First-principles data

* Ba8Cu3Au3Zn2 intermetallic (space group #1): SG4 (remark: doubtful: it includes the strain energy of another functional's geometry) energy relative to the Fmm2 ordering with 100% unlike pairs 4.399 meV per atom
* Pt4Fe4Ga intermetallic (space group #139): HSEsol V/N 13.8 Å³/atom
* VPd3 intermetallic (space group #194): LDA V/N 13.7 Å³/atom [experiment: VPd3 (I4/mmm): volume = 14.34 Å³/atom (diffraction)]
* RhSn2 intermetallic (space group #62): PBEsol N(E) within ~0.4 eV of EF 0.477 states/eV per atom, energy difference ΔE with respect to the Fddd phase 71.80 meV per atom
* bismuth trioxide (space group #159), -1.2% (0001) biaxial strain: MS1 theoretical energy gap 1.59 eV [experiment: unstrained Bi2O3 (α): band gap = 2.85 eV (indirect)]
* lead tin selenide PbSn4Se5 (space group #12), +1.2% (001) biaxial strain: SevenNet-l3i5 (machine-learned potential) V/N 28.6 Å³/atom
* Ca3Ga4Sn2 intermetallic (space group #12): PET-OMat-S (machine-learned potential) K0 41 GPa
* Bi2GeO5 (space group #36): B3PW91 theoretical smallest direct gap 4.181 eV [experiment: Bi2GeO5 (orthorhombic, Cmc21): optical gap = 3.35 eV (powder, nanostructure, from absorption edge near 370 nm, nanosheet microflowers, UV-vis diffuse reflectance)]
* Zr8In4Cd3Ga (space group I4/mmm), -0.5% uniaxial strain along [001]: PBEsol N(E) within ~0.4 eV of EF 0.730 states/eV per atom, strain energy 0.145 meV per atom, axial stress under uniaxial loading (tensile positive) -0.409 GPa
* europium cobalt ruthenium silicide Eu2Co3RuSi4 (space group #21), +2% [010] uniaxial strain: PBEsol length of lattice vector a 5.547 Å, b lattice parameter 10.07 Å, c-axis length 5.548 Å, calculated density 7.439 g/cm^3, mean nearest-neighbour distance 2.422 Å, minimum first-shell coordination distance d_min of Ru 2.323 Å
* Zn2GaAl intermetallic (space group #12), +1.2% (001) biaxial strain: PBEsol V/N 15.6 Å³/atom
* C2H6Br5SeTa (space group #36): MS1 (remark: doubtful: it includes the strain energy of another functional's geometry) E_f -0.53 eV atom⁻¹
* MgZn3S3Te (space group #160): r2SCAN calculated density 4.105 g/cm^3, mean nearest-neighbour distance 2.396 Å, length of lattice vector a 3.966 Å, c-axis length 39.58 Å, average of the 4 shortest interatomic distances from the Mg site 2.599 Å
* MgCoPtIn intermetallic (space group #123): PBEsol E_f -0.28 eV atom⁻¹
* Sn2S3Se (space group P3m1), +3% biaxial strain in the (0001) plane, other dimensions held: rev-vdW-DF2 conduction-band effective mass 0.38 m0
* chlorothiazide (C7H6ClN3O4S2) (space group #1), +1.5% (001) biaxial strain: r2SCAN+D3(BJ)-ATM V/N 11.5 Å³/atom [experiment: unstrained C7H6ClN3O4S2 (P1): volume = 11.34 Å³/atom (130 K, diffraction)]